Calculated properties

- ordered Ge0.125Si0.875C (P3m1): PBEsol calculated E_g 1.86 eV
- ordered MgS0.5Se0.5 (P-4m2): HSE06@PBE calculated E_g 3.67 eV
- TiV2NbO8 (Cmmm), -1.2% isotropic strain within the (100) plane: r2SCAN calculated E_g 0.00 eV
- Al3B3N5P (P-6m2): HSE06@PBE calculated E_g 0.50 eV
- V2SiGe (Pmmm): PBE calculated E_g 0.00 eV
- ordered InCl0.5Br0.5 (P4/mmm): GW (G0W0@PBE) calculated E_g 2.02 eV
- HfTiC2 (Pmmn): PBEsol calculated E_g 0.00 eV
- TiNb2TaC4 (P2/m), +2.4% uniaxial strain along [010]: PBEsol calculated E_g 0.00 eV
- ordered GeS0.5Se0.5 (P21/c): optB88-vdW calculated E_g 1.12 eV; vs experiment: GeS0.5Se0.5 (alloy, Pnma): band gap 1.28 eV (optical absorption)
- ordered Sn0.25Si0.25Ge0.5 (P-4m2), -3% strain applied along the [100] axis: LDA calculated E_g 0.00 eV
- zinc metastannate (R32): PBE0@PBE calculated E_g 3.71 eV; vs experiment: ZnSnO3 (R-3): band gap 3.7 eV (powder, optical absorption)
- HfSn2S6 (C2/m), at 1.5 GPa: rev-vdW-DF2 (remark: doubtful: the gap is so narrow that the bands may be crossed or inverted) calculated E_g 0.09 eV